Computed values

When table salt [P63/mmc] is calculated with DFT-r2SCAN, the bulk modulus is 21 GPa. In experiments on NaCl (Fm-3m), the bulk modulus is 26.6 GPa (4.2 K).
When Sr7HfB6O18 [R-3] (nonmagnetic calculation) is calculated with DFT-r2SCAN, the bulk modulus is 43 GPa.
When ZnGaAlO4 [Imma] is calculated with DFT-r2SCAN, the bulk modulus is 204 GPa.
When SrCo2Al9 [P6/mmm] is calculated with DFT-r2SCAN, the bulk modulus is 91 GPa.